DFT results

crystal & space group & system & experiment & functional & remark & result \\
\hline
LaYO3 & P-3m1, #164 & uniaxial strain ε = +1% along [0001] & - & DFT-r2SCAN & without LO-TO splitting & highest Γ-point phonon frequency 544 cm⁻¹ \\
MgAs2O6 & C2/m & - & - & r2SCAN+D3(BJ) & - & static relative permittivity 17.0 \\
Pt3Rh & Pm-3m, #221 & - & - & HSE12 & - & computed band gap E_g 0.00 eV \\
HfAuCl6 & P-1, #2 & - & - & r2SCAN+D3(BJ) & - & computed band gap E_g 0.00 eV \\
Rb2LiGaF6 & Fm-3m, #225 & - & Rb2LiGaF6 (R-3m): volume = 14.17 Å³/atom (diffraction) & N12 & - & volume per atom 13.5 A^3/atom \\
B2S3 & Cmc21 & - & - & rMGGAC & - & electron band mass 0.52 m_e \\
HfWAu8 & Cmmm, #65 & - & - & HSE03 & - & computed band gap E_g 0.00 eV \\
CdHg2ZnTe4 & P-4m2, #115 & (110) in-plane biaxial strain of -1% & - & DFT-HSE06 & - & strain component in the direction normal to (110) 1.239 % \\
Ti2TaNbN4 & I4/mmm, #139 & - & - & DFT-PBEsol & - & computed band gap E_g 0.00 eV \\
Sc2HfCu2 & P-3m1 & - & - & BLYP & - & computed band gap E_g 0.00 eV \\
Ag2SiS2Te & Imm2, #44 & - & - & DFT-PBEsol & - & hole eff. mass (directional harmonic avg.) 0.231 m_e; G_H 16.70 GPa; Young's modulus (Voigt–Reuss–Hill average) 45.88 GPa; isotropic Poisson ratio (VRH) 0.374; longitudinal sound velocity v_l (polycrystalline) 4.023 km/s \\
NaScH4 & Cmcm & - & - & DFT-PBEsol & doubtful & average electronic part of the relative permittivity 5.113; orientationally averaged refractive index in the long-wavelength limit 2.261 \\
CuSc2ZrO & P4/mmm, #123 & - & - & DFT-PBEsol & - & softest optical mode frequency at q = 0 (negative if unstable) 103.0 cm⁻¹ \\
InNbO4 & F-43m, #216 & - & - & r2SCANh & - & computed band gap E_g 5.88 eV \\
Ca6S5Se & C2/m & - & - & DFT-HSE06 & - & computed band gap E_g 3.33 eV \\
Ti2ZrVGe2 & P-4m2, #115 & (001) in-plane biaxial strain of -1% & - & SG4 & - & volume per atom 16.1 A^3/atom \\
Ga2Al4P3As3 & P-4m2, #115 & - & - & PET-MAD-S 1.6+D3(BJ) (machine-learned potential) & - & elastic stiffness c44 57.56 GPa; isotropic Poisson ratio (VRH) 0.252; Vickers hardness (empirical model) 6.668 GPa; longitudinal sound velocity v_l (polycrystalline) 6.022 km/s; transverse sound velocity v_t of the polycrystalline aggregate 3.470 km/s; Debye temperature (elastic) 413.7 K \\
Hf4NiZn & Cmmm, #65 & - & - & DFT-r2SCAN & - & softest optical mode frequency at q = 0 (negative if unstable) 49.11 cm⁻¹ \\
YGa2AlN4 & I-4, #82 & - & - & DFT (LDA) & - & computed band gap E_g 2.04 eV \\
Y2ZnAlC & P4/mmm, #123 & - & - & vdW-DF2 & - & density of states within about 0.2 eV of the Fermi energy 0.673 states/eV per atom \\
Ga2TeS2 & I41md & - & - & DFT-PBEsol & - & computed band gap E_g 1.99 eV \\
BaAuGaSn2 & I4mm, #107 & - & - & MS-B86bl & - & volume per atom 26.2 A^3/atom \\
ZrNbRuC & P-6m2 & - & - & DFT-r2SCAN & - & formation energy per atom -0.49 eV per atom \\
CaO & - & sheared by +1.8% between the [110] and [001] axes & unstrained CaO (Fm-3m): static permittivity = 11.8 (ceramic, at 1 MHz) & DFT-r2SCAN & - & static relative permittivity 14.0 \\